PBEsol predicts that tetragonal BaCe<sub>4</sub>Y<sub>4</sub> in I4/mmm, No. 139 has an elastic constant C33 of 48.74 GPa, an elastic constant C44 of 35.03 GPa, a Poisson's ratio (Hill average) of 0.244, a longitudinal speed of sound in a polycrystal of 3.095 km/s, a transverse speed of sound in a polycrystal of 1.800 km/s and an elastic Debye temperature of 191.1 K.

LDA gives Cs2CoSeSF in Cm (+2% uniaxial strain along [11-20], other dimensions held) a calculated band gap of 0.6 eV.

HSE06 predicts that monoclinic AuPF<sub>6</sub> in C2/c, No. 15 has a calculated smallest direct gap of 4.319 eV.

HSE06 predicts that orthorhombic Ca<sub>2</sub>Zn<sub>4</sub>AlSi<sub>3</sub> in C222, No. 21 has a calculated band gap of 0.0 eV.

PBEsol gives α-MoB (under uniaxial strain of +3% in the [001] direction) a volume of 10 Å³/atom. As measured, unstrained MoB (I41/amd) has a volume of 10.23 Å³/atom (diffraction).

PBEsol predicts that orthorhombic Ga<sub>2</sub>Sn<sub>4</sub>BiAs in Aem2, No. 39 has a density of 5.986 g/cm³, a mean distance to the nearest neighbour of 2.682 Å, a lattice constant a of 8.912 Å, a lattice constant b of 8.877 Å and a lattice constant c of 12.60 Å.

PBE0 gives monoclinic NaAgH<sub>2</sub>S<sub>2</sub> in Pm, No. 6 a calculated band gap of 3.5 eV.

WC gives trigonal Mg<sub>2</sub>Hg<sub>4</sub>SSe<sub>5</sub> in P3m1, No. 156 a volume of 28 Å³/atom.